DFT results

| Compound | Space group | System | Functional | Remark | Result | lab value |
|---|---|---|---|---|---|---|
| CoPt₄Ni₄ | #139 | (100) facet, film 4.0 angstroms in thickness | HISS | doubtful | work function 4.6 eV | - |
| SrAlSiH | #156 | (11-20) facet, film 12.6 angstroms in thickness | HSEsol | doubtful: it includes the strain energy of another functional's geometry | surface formation energy 1.1 J m⁻² | - |
| Ag₂InGaSe₂Te₂ | #5 | (100) facet, film 15.6 angstroms in thickness | HSE06 hybrid DFT | - | surface formation energy 0.5 J m⁻² | - |
| ScNbO₄ | #12 | - | HSE12s | - | calculated bandgap 5.2 eV | ScNbO4 (P2/c): optical gap 4.8 eV (from a fit with excitons, not a Tauc plot, at room temperature, by diffuse reflectance, on a powder) |